Calculated properties

crystal, symmetry, theory, result, experiment
tetragonal sodium aluminum germanide NaAlGe, No. 129, PBE0, lattice constant a 4.158 Å; c-axis length 7.369 Å, "a = 4.163, c = 7.415 Å (anti-PbFCl type, single crystal, single-crystal XRD)"
CaZnOS, P63mc, HSEsol, lattice constant a 3.726 Å; c-axis length 11.256 Å, a = 3.755 Å (hexagonal)
CdCl2-type CoCl2, R-3m, DFT-LDA, lattice constant a 3.354 Å; c-axis length 16.713 Å, a = 3.544 Å (CdCl2 type)
orthorhombic barium mercury selenide BaHgSe2, No. 26, r²SCAN-L, lattice constant a 4.410 Å; unit-cell parameter b 15.021 Å; c-axis length 7.672 Å, "a = 4.358, b = 14.881, c = 7.59 Å (153 K, diffraction, on the paper's own axes)"
rock-salt CeS, -, GGA-PBEsol, lattice constant a 5.602 Å, a = 5.79 Å (cubic)
CsCl-type TlI, -, r²SCAN-L, lattice constant a 4.256 Å, "a = 4.2 Å (CsCl type, 298 K)"
monoclinic rhodium silicide RhSi, No. 14, optB88-vdW, lattice constant a 4.622 Å; unit-cell parameter b 4.585 Å; c-axis length 5.665 Å; unit-cell angle β 114.43 degrees, "a = 4.588, b = 4.568, c = 5.535 Å (on the paper's own axes)"
delafossite CuGaO2, R-3m, optB88-vdW, lattice constant a 3.007 Å; c-axis length 17.308 Å, a = 2.98 Å (delafossite)
orthorhombic intermetallic ZrPd, No. 63, RPBE, lattice constant a 3.398 Å; unit-cell parameter b 10.491 Å; c-axis length 4.415 Å, -
green phase BaYb2CuO5, -, revPBE+D3, lattice constant a 12.046 Å; unit-cell parameter b 5.604 Å; c-axis length 7.133 Å, "a = 12.065, b = 5.615, c = 7.057 Å (diffraction, on the paper's own axes)"
monoclinic LuCd4O(BO3)3, No. 8, r²SCAN+D4, lattice constant a 7.901 Å; unit-cell parameter b 15.670 Å; c-axis length 3.432 Å; unit-cell angle β 99.63 degrees, -
Cs2AgBiBr6, Fm-3m, HSE, lattice constant a 11.409 Å, a = 11.271 Å